First-principles data

Formula & Space group & Case & Functional & Remark & Result & experimental value \\
\hline
monoclinic AlRbS$_{2}$ & No. 15 & - & LDA & - & bulk modulus 23 GPa & - \\
PdAl4Si & I41/amd & (110) surface, 4.2 Å film & LDA & doubtful: it includes the strain energy of another functional's geometry & surface energy σ 1.35 J m⁻² & - \\
Sn2BO3Cl & P321 & - & GGA-PBEsol & - & effective mass of electrons 0.75 mₑ & - \\
Fr2ScInCl6 & Fm-3m & - & GGA-PBEsol & - & C44 3.80 GPa; Poisson's ratio (Hill) 0.341; longitudinal sound speed in the polycrystalline material 2.747 km s⁻¹; transverse elastic wave velocity in the polycrystal 1.348 km s⁻¹; Debye temperature derived from elastic moduli 141.3 K & - \\
monoclinic InCuSeS & No. 9 & - & HSE & - & harmonic average of the effective mass of holes over crystal directions 0.430 mₑ; CuInSe$_{2}$–CuInS$_{2}$ mixing energy (I$\bar{4}$2d endmembers as reference) 3.237 meV per atom & - \\
orthorhombic TaYN$_{2}$O & No. 26 & (010) facet, 6.1 Å film & HSE & - & calculated energy gap 2.55 eV & bulk TaYN2O (alloy, Pnma): band gap 2.1 eV (diffuse reflectance) \\
rhombohedral YNaSSe & No. 160 & - & r2SCAN+D3(BJ)-ATM & - & effective mass of electrons 0.53 mₑ & - \\
hexagonal ZnCsAs & No. 187 & (11$\bar{2}$0) facet, 4.2 Å film & HISS+SOC & - & E$_{vac}$ − E$_{VBM}$ 3.31 eV & - \\
orthorhombic Zn$_{6}$Se$_{4}$TeS & No. 21 & - & GGA-PBEsol & - & longitudinal sound speed in the polycrystalline material 4.355 km s⁻¹; transverse elastic wave velocity in the polycrystal 2.320 km s⁻¹; Debye temperature derived from elastic moduli 272.5 K & - \\
trigonal V$_{2}$Nb$_{3}$HfN$_{6}$ & No. 156 & $\mathrm{v_{V}}^{0}$ center (site 1 of 2), 48-atom cell, from the pure elements & rMS-RPBEl & doubtful: it includes the strain energy of another functional's geometry & E$_{form}$ 3.05 eV & - \\
rhombohedral Zn$_{3}$Mg$_{2}$Se$_{2}$Te$_{3}$ & No. 160 & (11$\bar{2}$0) facet, 4.3 Å film & HISS+SOC & - & CBM depth below vacuum 2.95 eV & - \\
rhombohedral NbBiSr$_{2}$O$_{6}$ & No. 146 & $\mathrm{V_{O}}^{0}$ center (4-fold site), 30-atom cell, from the pure elements & HSE & doubtful: it includes the strain energy of another functional's geometry & E$_{form}$ 4.47 eV & - \\
monoclinic Ga$_{2}$In$_{2}$SSe$_{3}$ & No. 6 & 2D form, 2 layers & r2SCAN+D3(BJ) & - & effective mass of electrons 0.20 mₑ & - \\
monoclinic AuAsTe & No. 12 & (001) facet, 6.6 Å film & GGA-PBEsol & - & CBM depth below vacuum 4.65 eV & - \\
wurtzite MgS & - & (11$\bar{2}$0) facet, 6.0 Å film & GGA-PBEsol & - & calculated energy gap 3.24 eV & - \\
tetragonal NiPd$_{2}$CoFe$_{4}$ & No. 139 & - & GGA-PBEsol & - & net magnetic moment μ 1.73 μB per atom & - \\